| formula | space group | case | functional | remark | result | experimental value |
|---|---|---|---|---|---|---|
| η-AuSn$_4$ | Ccce | +0.75% (010) biaxial strain | DFT (r2SCAN) | - | density of electronic states g(E) within roughly 0.2 eV on either side of the Fermi level 0.411 states/eV per atom; strain energy 0.894 meV atom⁻¹; avg. in-plane stress (+ = tension) 0.565 GPa | - |
| rock-salt YSe | Fm-3m | - | DFT (PBEsol) | - | density of electronic states g(E) within roughly 0.2 eV on either side of the Fermi level 0.495 states/eV per atom; average Fermi velocity 8.501 10⁵ m/s; melting temperature 2305 K | melting point = 2380 K (polycrystal, visual polythermal analysis) |
| Fe2CoNiB4 | Pm | -1.5% biaxial strain in the (100) plane | AM05 | - | density of electronic states g(E) within roughly 0.2 eV on either side of the Fermi level 0.494 states/eV per atom; spin polarization near the Fermi level -59.46 %; maximum local spin moment 0.640 μ_B | - |
| tetragonal Cd$_3$STe$_2$ | I4/mmm | - | DFT (r2SCAN) | - | density of electronic states g(E) within roughly 0.2 eV on either side of the Fermi level 0.175 states/eV per atom | - |
| tetragonal SrZrCu$_4$Si$_4$ | P4mm | - | DFT (PBEsol) | - | density of electronic states g(E) within roughly 0.2 eV on either side of the Fermi level 0.294 states/eV per atom | - |
| Li2ZnGe | F-43m | - | DFT (PBE) | doubtful | density of electronic states g(E) within roughly 0.2 eV on either side of the Fermi level 0.040 states/eV per atom | - |
| cubic NaS | Fm$\bar{3}$m | - | DFT (PBE) | - | density of electronic states g(E) within roughly 0.2 eV on either side of the Fermi level 1.823 states/eV per atom; average Fermi velocity 2.074 10⁵ m/s | - |
| tetragonal Ba$_2$AsTaO$_6$ | P4/mmm | - | DFT (LDA) | - | density of electronic states g(E) within roughly 0.2 eV on either side of the Fermi level 0.053 states/eV per atom | - |
| trigonal CoPdCu | P$\bar{3}$m1 | - | DFT (PBEsol) | - | density of electronic states g(E) within roughly 0.2 eV on either side of the Fermi level 0.943 states/eV per atom; spin polarization near the Fermi level -62.08 %; maximum local spin moment 1.733 μ_B | - |
| hexagonal SiC | P6$_3$/mmc | - | PBEsol+D3 | - | density of electronic states g(E) within roughly 0.2 eV on either side of the Fermi level 0.119 states/eV per atom | - |
| rock-salt HfN | - | - | DFT (PBEsol) | - | density of electronic states g(E) within roughly 0.2 eV on either side of the Fermi level 0.309 states/eV per atom; average Fermi velocity 10.83 10⁵ m/s | - |
| tetragonal TaNb$_2$C$_3$ | I4/mmm | - | DFT (PBE) | - | density of electronic states g(E) within roughly 0.2 eV on either side of the Fermi level 0.298 states/eV per atom | - |
| trigonal ordered Ta$_{0.5}$Nb$_{0.5}$P | P3m1 | - | WC | doubtful | density of electronic states g(E) within roughly 0.2 eV on either side of the Fermi level 0.418 states/eV per atom | - |
| orthorhombic RuCuGa$_4$ | Pmmm | biaxially strained by +1.5% in the (001) plane, cell otherwise fixed | DFT (PBE) | - | density of electronic states g(E) within roughly 0.2 eV on either side of the Fermi level 0.362 states/eV per atom | - |
| trigonal TiSSe | P3m1 | - | DFT (r2SCAN) | - | density of electronic states g(E) within roughly 0.2 eV on either side of the Fermi level 0.204 states/eV per atom | - |
| orthorhombic TaTi$_3$Si$_4$ | Pmmm | - | DFT (LDA) | - | density of electronic states g(E) within roughly 0.2 eV on either side of the Fermi level 0.565 states/eV per atom | - |
| MnPSe$_3$ | - | sheet, constrained to the MnPS$_3$ lattice | DFT (PBEsol) | - | density of electronic states g(E) within roughly 0.2 eV on either side of the Fermi level 0.381 states/eV per atom; spin polarization near the Fermi level 58.61 %; maximum local spin moment 3.988 μ_B | - |
| cubic ZrC | Fm$\bar{3}$m | constrained to the TiC lattice | optB88-vdW | - | density of electronic states g(E) within roughly 0.2 eV on either side of the Fermi level 0.125 states/eV per atom | - |
| antifluorite Ag$_2$Te | - | - | DFT (LDA) | doubtful | density of electronic states g(E) within roughly 0.2 eV on either side of the Fermi level 0.064 states/eV per atom | - |
| Hf2Zr2Si3Ge | Pm | - | DFT (PBEsol) | - | density of electronic states g(E) within roughly 0.2 eV on either side of the Fermi level 0.262 states/eV per atom | - |
| TaSnS2Se2 | - | sheet | WC | - | density of electronic states g(E) within roughly 0.2 eV on either side of the Fermi level 0.413 states/eV per atom | - |
| trigonal HfZrTiN$_3$ | P3m1 | -3% (0001) biaxial strain | DFT (PBEsol) | - | density of electronic states g(E) within roughly 0.2 eV on either side of the Fermi level 0.327 states/eV per atom; strain energy 29.98 meV atom⁻¹; avg. in-plane stress (+ = tension) -15.59 GPa | - |
| cubic ZnIn | Pm$\bar{3}$m | - | WC+SOC | - | density of electronic states g(E) within roughly 0.2 eV on either side of the Fermi level 0.396 states/eV per atom; average Fermi velocity 15.31 10⁵ m/s | - |
| rhombohedral PbHf$_4$C$_3$Ge$_2$ | R3m | at 6 GPa | r2SCAN+rVV10 | - | density of electronic states g(E) within roughly 0.2 eV on either side of the Fermi level 0.372 states/eV per atom | - |
| tetragonal La$_3$Sc$_3$In$_2$C$_2$ | P$\bar{4}$m2 | - | DFT (PBEsol) | doubtful | density of electronic states g(E) within roughly 0.2 eV on either side of the Fermi level 0.275 states/eV per atom | - |
| cubic ScN | Fm$\bar{3}$m | at 16 GPa | DFT (PBEsol) | - | density of electronic states g(E) within roughly 0.2 eV on either side of the Fermi level 0.035 states/eV per atom | - |
| monoclinic VPtTe$_4$ | P2/m | uniaxially strained by +1.5% along [001] | DFT (PBEsol) | - | density of electronic states g(E) within roughly 0.2 eV on either side of the Fermi level 0.584 states/eV per atom; spin polarization near the Fermi level 45.18 %; maximum local spin moment 1.566 μ_B | - |
| MgLi2 | Fd-3m | - | DFT (r2SCAN) | - | density of electronic states g(E) within roughly 0.2 eV on either side of the Fermi level 0.478 states/eV per atom | - |
| tetragonal Nb$_2$TaCN$_2$ | I4mm | - | DFT (PBEsol) | - | density of electronic states g(E) within roughly 0.2 eV on either side of the Fermi level 0.427 states/eV per atom | - |
| cubic TaN | - | - | DFT (PBEsol) | - | density of electronic states g(E) within roughly 0.2 eV on either side of the Fermi level 0.410 states/eV per atom; arithmetic mean of the Voigt and Reuss shear moduli 128.8 GPa; VRH Young's modulus 345.2 GPa; elastic stiffness coefficient c$_{11}$ 781.6 GPa; elastic stiffness coefficient c$_{12}$ 148.4 GPa; elastic stiffness coefficient c$_{44}$ 63.26 GPa | TaN (hexagonal): Young's modulus = 590 GPa |
| rhombohedral TiAl | R$\bar{3}$m | - | DFT (PBE) | - | density of electronic states g(E) within roughly 0.2 eV on either side of the Fermi level 1.109 states/eV per atom; average Fermi velocity 2.803 10⁵ m/s; ΔE (vs. P$\bar{6}$m2 phase) 60.41 meV atom⁻¹ | - |
| SnGe | Fmmm | +1.5% biaxial strain in the (001) plane | DFT (PBE) | - | density of electronic states g(E) within roughly 0.2 eV on either side of the Fermi level 0.417 states/eV per atom; average Fermi velocity 8.617 10⁵ m/s; strain energy 3.734 meV atom⁻¹; avg. in-plane stress (+ = tension) 1.680 GPa | - |